Simulation summary

- InY2Pd3 (P4/mmm): r²SCAN+SOC volume 20.1 Å³/atom
- CoCu6 (R-3): HISS volume 12.1 Å³/atom
- Ni3SbI3 (Pm): PET-OMat-S (machine-learned potential) volume 25.8 Å³/atom
- LiHfRhPb (F-43m): PET-OMat-S (machine-learned potential) volume 17.4 Å³/atom
- HgBr2 (Cmc2_1), P = 1.5 GPa: r²SCAN+D3(BJ) (remark: doubtful) volume 29.2 Å³/atom [measured: HgBr2 (Cmc21) at ambient pressure: volume 32.73 Å³/atom (diffraction)]
- ordered TiTa0.5Nb0.5NiAl5 (I4/mmm): MACE-MPA-0 (machine-learned potential) volume 15.1 Å³/atom
- Li4UO5 (I4/m), (001) biaxial strain, ε = +0.75%: DFT-r2SCAN volume 10.0 Å³/atom
- Sc3SnC2 (P63/mmc): DFT (LDA) volume 15.8 Å³/atom
- PdNiSn4 (P4/mmm), +2.25% uniaxial strain along [001]: BLYP volume 24.3 Å³/atom
- CrCo2 (Cmcm), (001) biaxial strain, ε = -1%: DFT-r2SCAN volume 10.1 Å³/atom
- Sr2Bi2O2Se3 (C2/m), (001) biaxial strain, ε = -3%: MACE-MPA-0 (machine-learned potential) volume 24.6 Å³/atom [measured: unstrained Sr2Bi2O2Se3 (P21/c): volume 24.33 Å³/atom (295 K, diffraction)]
- Pb2Zn3S5 (R3m), P = 4.5 GPa: DFT-r2SCAN volume 22.9 Å³/atom
- MnTiF6 (Fm-3m), (111) biaxial strain, ε = -1%: PET-OMat-S (machine-learned potential) volume 16.1 Å³/atom
- Ba3SrFe2Se9 (P3m1), P = 6 GPa: PET-OMat-S (machine-learned potential) (remark: not the ground state) volume 24.4 Å³/atom
- Ta5Mn4Ni (P4/mmm), at 16 GPa: DFT-PBEsol volume 13.1 Å³/atom
- BaZrN2 (R-3m): PET-OMAD-S (machine-learned potential) volume 15.6 Å³/atom
- PbSnZnSe3 (I4mm), P = 2 GPa: DFT-PBEsol volume 24.1 Å³/atom
- Mg6Co2Ag (P-3m1): DFT-r2SCAN volume 17.9 Å³/atom
- Fe2Co5Ni (I4/mmm): DFT-HSE06 volume 11.7 Å³/atom
- TiRuRhAl (F-43m): DFT (LDA) volume 13.4 Å³/atom
- MnCo2B4 (Immm), spins parallel: DFT (LDA) volume 7.3 Å³/atom
- CoTe5 (Cmmm): DFT-PBEsol volume 27.4 Å³/atom
- Pt6Co5Si (Cmmm): PET-OMat-S (machine-learned potential) volume 13.5 Å³/atom
- Ti4AuC2As (P-6m2), +3% uniaxial deformation along [11-20]: PET-OMat-S (machine-learned potential) volume 13.9 Å³/atom
- In2GaSb3 (C2/m): PET-OMat-S (machine-learned potential) volume 27.9 Å³/atom
- Sc4RuCo (I422), P = 6 GPa: DFT-HSE06 volume 18.2 Å³/atom
- MgMn2SeTe2 (Immm): DFT-PBEsol (remark: not the ground state) volume 22.1 Å³/atom
- La2Ni3 (Cmce), +2% uniaxial strain along [001]: DFT-PBEsol volume 18.4 Å³/atom [measured: unstrained La2Ni3 (Cmce): volume 19.68 Å³/atom (diffraction)]
- InCuS2 (R-3m): DFT (LDA) volume 21.9 Å³/atom [measured: InCuS2 (I-42d): volume 21.04 Å³/atom (diffraction)]
- Mo3PtS7Te (Pm), -2.4% uniaxial deformation along [100]: GFN1-xTB (tight binding) (remark: doubtful: it relaxed to a cell whose proportions differ from the given one's by over 8%) volume 18.5 Å³/atom
- MgCd3Zn2S6 (P3m1), (11-20) biaxial strain, ε = -1%: DFT-HSE06 volume 22.9 Å³/atom
- C6H12 (P21/c), at 1 GPa: HSE06+D3 volume 7.0 Å³/atom [measured: C6H12 (P21/c) at ambient pressure: volume 8.02 Å³/atom (110 K, diffraction)]